Computed values

compound & space group & system & measured & theory & remark & result \\
\hline
S$_8$O & Pca2$_1$ & under 4 GPa pressure & S8O (Pca21) at ambient pressure: volume 23.66 Å³/atom (diffraction) & rev-vdW-DF2 & - & volume 19.1 Å³ per atom \\
HgSe & P6$_3$mc & keeping the HgS lattice & unstrained HgSe (F-43m): band gap 0.0 eV (zero-gap material) & AM05 & - & calculated band gap 0.00 eV \\
FeMnPtAu$_5$ & Pmm2 & - & - & PET-OMat-S (machine-learned potential) & - & shear modulus (Hill average) 24.82 GPa; Young's modulus (Hill average) 70.13 GPa; Poisson's ratio (Hill average) 0.413; longitudinal speed of sound in a polycrystal 3.222 km/s; transverse speed of sound in a polycrystal 1.241 km/s; elastic Debye temperature 164.2 K \\
HgGeH$_6$ & Fm$\bar{3}$m & - & - & r2SCAN+D3(BJ) & - & density of states within about 0.2 eV of the Fermi level 0.120 states/eV per atom \\
BeZn3S3Se & Cm & - & - & r2SCAN & without LO-TO splitting & top optical phonon 517 cm⁻¹ \\
UIr$_2$Si$_2$ & I4/mmm & - & UIr2Si2 (CaBe2Ge2 type, P4/nmm): band gap 0 eV (a metal, no gap) & HISS & - & calculated band gap 0.00 eV \\
WPt$_6$Ga & P4/mmm & - & - & PBEsol & - & elastic constant C33 360.4 GPa; elastic constant C44 97.13 GPa; Poisson's ratio (Hill average) 0.347; longitudinal speed of sound in a polycrystal 4.453 km/s; transverse speed of sound in a polycrystal 2.155 km/s; elastic Debye temperature 292.7 K \\
SrS$_3$ & Aea2 & (001) biaxial strain, ε = +1.2% & - & HSE06 & - & longest distance from Sr to its first shell of neighbours 3.546 Å; strain normal to the (001) plane -1.195 % \\
CsRbCd2Bi2 & P4mm & - & - & mBEEF & - & density of states within about 0.2 eV of the Fermi level 0.106 states/eV per atom \\
Mn3Sn2Se2 & R-3m & no spin & - & PBEsol & - & volume 16.4 Å³ per atom \\
Rb$_2$CaMn$_2$Te$_4$ & C2/m & - & - & PBEsol & - & energy of formation -0.80 eV per atom \\
GdO$_2$ & P4$_2$/mnm & - & - & PBEsol+U & - & volume 16.0 Å³ per atom \\
La$_5$CoSn & P4/mmm & - & - & r2SCAN & - & density of states within about 0.2 eV of the Fermi level 1.161 states/eV per atom \\
UCaO4 & R-3m & - & - & PBEsol & - & volume 12.5 Å³ per atom \\
CaMoO3 & I4/mcm & on the lattice of SrMoO3 & - & WC & - & density of states within about 0.4 eV of the Fermi level 0.485 states/eV per atom \\
Ga$_5$Al$_3$PSb$_7$ & Pmm2 & - & - & LDA & - & volume 27.2 Å³ per atom \\